TlSrPS4 (space group P21/m, No. 11) by r2SCAN+rVV10 (remark: without LO-TO splitting) => highest zone-center phonon frequency 573 cm⁻¹
SrAg2Ge2 (space group I4/mmm, No. 139) by r²SCAN => volume 21.5 Å³ per atom [expt.: volume 21.49 Å³/atom (diffraction)]
Tb3AuSnS7 (space group P63, No. 173) by r²SCAN => electronic permittivity 7.46, lowest optical vibration at Γ 40 cm⁻¹, highest vibration at Γ, with the longitudinal shift 399 cm⁻¹, mean frequency of the polar vibrations 118 cm⁻¹
Li2Mg2Se3 (space group R-3m, No. 166), temperature: 300, bands: hse06, carriers: holes, doping: 19 by AMSET (r2SCAN's bands fitted to HSE06's, with spin-orbit coupling) => Seebeck coefficient with 10¹⁹ holes per cm³ at 300 K by AMSET 254 μV/K